First-principles data

1. ordered In₀.₅Ga₀.₅Se (space group R3m, no. 160): PBE+D3(BJ) bulk modulus 29 GPa
2. SbVSe₄ (space group P2/m, no. 10), ultrathin sheet, 1L nanosheet: LDA (remark: doubtful: the cell's symmetry or starting geometry may have kept it from a lower structure) magnetization M 0.0 μB/atom
3. B20 nickel monosilicide (space group P2₁3, no. 198), (001) surface plane, 6.8 Å thick film: PW91 N(E) within ~0.2 eV of EF 0.390 states/eV per atom
4. PbSiCTe (space group R3m, no. 160), ultrathin sheet, 2L: r²SCAN+rVV10 (remark: doubtful) VBM depth below vacuum 4.0 eV
5. disodium disulfide (space group Cmcm, no. 63), point defect Ca_Na (site 2 of 2), +1.5% equibiaxial strain parallel to (112̄0), Ca doping level 25%: PBE total spin moment ms of the cell 0.986 Bohr magnetons, largest single-site spin moment (m_max) 0.337 Bohr magnetons
6. Al₆As₅P (space group P31m, no. 157), (101̄0) surface plane, 12.0 Å thick film: HSE06 VBM depth below vacuum 5.9 eV
7. Al3InP4 (space group P-43m): WC (remark: doubtful: it includes the strain energy of another functional's geometry) E_f -0.5 eV atom⁻¹
8. KLi3PbO4 (space group P-1): r²SCAN+rVV10 volume 12 Å³/atom [lab value: volume 12.34 Å³/atom (diffraction)]
9. HgIn, thin film exposing the (112̄0) face, thickness ≈ 7 Å, Pb substituted for the outermost Hg: PBE mean nearest-neighbour (NN) spacing 3.052 Å, thickness d from the bottommost to the topmost atom 5.774 Å, substituent–host nearest-neighbor distance in the film 3.107 Å
10. Ga₇Al₇Sb₂As₁₂ (space group R3, no. 146), distant pair: PBEsol theoretical largest eigenvalue gap in the neighborhood of the Fermi level 0.705 eV, theoretical HOMO-LUMO gap 0.705 eV
11. Au₄PbBi (space group I4̄m2, no. 119), point defect Sb_Bi, 1-in-4 doping, with -0.8% equibiaxial strain parallel to (001): LDA (remark: doubtful: it includes the strain energy of another functional's geometry) energy of substitution 0.3 eV
12. nickel monotelluride, thin film exposing the (101̄0) face, thickness ≈ 14 Å: LDA N(E) within ~0.2 eV of EF 0.631 states/eV per atom
13. InAlAsSb (space group R3m, no. 160), point defect Sn_In, substituted fraction x = 1/7: PBEsol (remark: doubtful: it includes the strain energy of another functional's geometry) energy of substitution 0.9 eV
14. Co₂PtAl (space group Pmmm, no. 47): PBEsol N(E) within ~0.2 eV of EF 1.172 states/eV per atom, mean Fermi speed 2.308 10⁵ m/s, spin polarisation of the electronic states near the Fermi level -62.98 %, largest single-site spin moment (m_max) 1.144 Bohr magnetons
15. Pt₂Ge (space group P31m, no. 157), point defect Sb_Ge (site 2 of 2), substituted fraction x = 1/9: PBE length of lattice vector a 6.928 Å, unit cell dimension c 3.521 Å, ⟨dNN⟩ (dopant site, 9-fold coordination) 2.720 Å, change in average atomic volume 2.604 %
16. osbornite (titanium(III) nitride), (001) surface plane, 8.3 Å thick film: LDA (VWN) (remark: doubtful: it includes the strain energy of another functional's geometry) surface formation energy 1.8 J/m^2
17. CoNi₃Si₄, thin film exposing the (100) face, roughly 8 angstroms thick, using the ordered phase's crystallographic axes: PBE N(E) within ~0.2 eV of EF 0.481 states/eV per atom
18. TaNbN (space group P4/nmm), neutral Ta vacancy, 24-atom cell: PBE average outward displacement of the defect's nearest neighbors 0.039 Å, largest atomic shift in the host crystal 0.201 Å
19. rhombohedral K₂Sn₂O₃ (space group R3̄m, no. 166): GW (G0W0@PBE) theoretical band gap 2.0 eV
20. bismuth monophosphide (space group R3m, no. 160), (112̄0) surface plane, 8.1 Å thick film: PW91 work function φ 4.0 eV
21. KAu4SnGe (space group Ima2): PBE mean Ge–neighbor distance (8 nearest neighbors) 2.874 Å
22. 1T-PtSe2 (space group P-3m1), As substituting for Se, 1 in 18: LDA (remark: doubtful) N(E) within ~0.4 eV of EF 0.260 states/eV per atom
23. FeCoNi (space group P2/m, no. 10): SevenNet-l3i5 (machine-learned potential) volume 11 Å³/atom
24. Ga₄TeSeS₂ (space group Cm, no. 8), ultrathin sheet, 1L nanosheet: HSE06@PBE (remark: doubtful) VBM depth below vacuum 6.0 eV
25. Zn₄SeS₂Te (space group Amm2, no. 38): optB88-vdW directional harmonic mean hole mass ⟨1/mh*⟩⁻¹ 0.266 m0, Zn₄Se₃Te–Zn₄S₃Te mixing energy (Amm2 endmembers as reference) 0.576 meV/atom
26. ZrSiC2 (space group P3m1), (11-20) surface, 6.6 Å film: PBEsol (remark: doubtful: the cells may differ in a second way, such as a distortion that only some of them made, so their differences needn't come from the stated change) E_vac − E_CBM 3.1 eV
27. Ca₂Au₂Pb (space group P4/mbm, no. 127), (100) surface plane, 7.9 Å thick film: LDA work function φ 3.5 eV
28. AlBNSb (space group R3m): PBEsol N(E) within ~0.2 eV of EF 0.145 states/eV per atom, mean Fermi speed 5.379 10⁵ m/s
29. Pt3CuAl4 (space group R3), Ag substituting for Cu, 1 in 4: PBEsol (remark: doubtful) N(E) within ~0.4 eV of EF 0.220 states/eV per atom
30. KLaTi₂O₆ (space group I4̄2m, no. 121): PBE mean electronic dielectric constant ε∞ 6.659
31. 2H-stannic sulfide, ultrathin sheet, 1L nanosheet: PBEsol+D3(BJ) E_vac − E_CBM 5.3 eV [lab value: SnS2 (P-3m1): electron affinity 4.16 eV (single crystal, 300 K, slight surface contamination, possible band bending, XPS and IPES)]
32. PtNiSi2 (space group Pmn21), (010) surface, 5.4 Å film: PET-OMat-S (machine-learned potential) surface formation energy 1.6 J/m^2